First-principles data

Within EAM (force field), monoclinic Fe₂Co₇Pt₃ intermetallic in Cm (ε_biax = -2% in the (001) plane) is found to have a V/N of 12 Å3/atom.
half-Heusler hafnium nickel tin was studied in DFT (r2SCAN), where its V/N equals 19 Å3/atom. In experiments on it, the volume is 18.76 Å³/atom (diffraction).
Within DFT-PBEsol, Ag12In3Sn in P4/mmm is found to have a V/N of 18 Å3/atom.
Within DFT-PBEsol, orthorhombic Cu₃AsS₂Se₂ in Fmm2 is found to have a V/N of 19 Å3/atom.